| Compound | Symmetry | System | Method | Remark | Volume [Å³ per atom] | experiment |
|---|---|---|---|---|---|---|
| CoNiZn2 | P4/mmm | - | HSE03 | - | 11.7 | - |
| sodium strontium scandium fluoride NaSrScF6 | #149 | - | MS-PBEl | - | 16.3 | - |
| PbCd2Te3 | Cc | - | PET-OMat-S (machine-learned potential) | doubtful: it relaxed to a cell whose proportions differ from the given one's by over 8% | 40.1 | - |
| intermetallic TiMo2Pt | #216 | - | GGA-PBEsol | - | 15.2 | - |
| titanium bismuth selenide Ti2Bi5Se12 | #12 | - | BEEF-vdW | - | 28.8 | - |
| rhombohedral BaTiO3 | - | +0.8% biaxial strain in the (11-20) plane | TPSS | - | 13.0 | unstrained BaTiO3 (R3m): volume = 12.84 Å³/atom (diffraction) |
| LiAgIn2 | Fm-3m | - | GAM | - | 21.6 | - |
| GeTe2 | #60 | - | r²SCAN | - | 31.1 | - |
| hafnium tin oxide HfSnO4 | #113 | - | GGA-PBEsol | - | 12.4 | - |
| tantalum ruthenium arsenide TaRuAs | #216 | - | LDA | - | 16.8 | - |
| Ga3B2NP4 | R3m | - | SCAN+rVV10 | - | 14.7 | - |
| ordered In0.8Al0.2As | #119 | - | GAM | - | 29.4 | - |
| lead beryllium zinc selenide PbBe2ZnSe4 | #6 | - | r²SCAN | - | 22.7 | - |
| Sr2Ru4Si2AsP | Amm2 | -2% uniaxial strain along [010] | r²SCAN+D3(BJ) | - | 17.8 | - |
| platinum nickel germanide PtNiGe2 | #26 | - | PET-OMat-S (machine-learned potential) | - | 15.2 | - |
| CsCuC2 | P42/mmc | - | r²SCAN+D3(BJ) | - | 27.4 | - |
| Au2Te2Se | #12 | - | HSE06 | - | 23.5 | - |
| SnSi6C | #111 | +1.2% biaxial strain in the (001) plane | GGA-PBEsol | - | 18.7 | - |
| ordered GaP0.6As0.4 | #5 | - | GGA-PBEsol | - | 21.1 | - |
| ScSCl | #187 | - | CHGNet 0.3.0+D3(BJ) (machine-learned potential) | - | 26.1 | - |
| Ta6Zn2AlIn3 | I4mm | - | PET-OMAD-S (machine-learned potential) | - | 17.3 | - |
| intermetallic PdCu4Sn | #216 | - | WC | - | 13.6 | - |
| zirconium titanium vanadium arsenide Zr4Ti3VAs4 | #12 | - | GGA-PBEsol | - | 16.9 | - |
| ZnGa2GeO6 | P-3m1 | - | LDA | - | 10.7 | - |
| LaCuO2 | C2/m | - | vdW-DF-cx | - | 18.1 | LaCuO2 (R-3m): volume = 18.10 Å³/atom (diffraction) |
| Na2PtI6 | R-3 | - | LDA | - | 32.1 | - |
| D022 TaAl3 | - | - | EAM (force field) | - | 16.8 | volume = 15.75 Å³/atom (293 K, diffraction) |
| cadmium mercury sulfide CdHg6S7 | #160 | - | HISS | - | 25.4 | - |
| LiNbO3-type MgTiO3 | R3c | +2% biaxial strain in the (10-10) plane | rigid-ion Morse (force field) | - | 10.6 | unstrained MgTiO3 (R-3): volume = 10.25 Å³/atom (diffraction) |
| intermetallic VPt | #123 | +1% uniaxial strain along [001] | PBEsol+D3(BJ)-ATM | - | 13.5 | unstrained VPt (P4/mmm): volume = 14.08 Å³/atom (diffraction) |
| MoSi2-type Ti2Pd | I4/mmm | -2.25% uniaxial strain along [100] | GGA-PBEsol | - | 15.4 | unstrained Ti2Pd (I4/mmm): volume = 16.00 Å³/atom (diffraction) |
| strontium iridium hydride Sr2IrH5 | #107 | +1.2% uniaxial strain along [001] | PBEsol+D3(BJ) | - | 13.0 | - |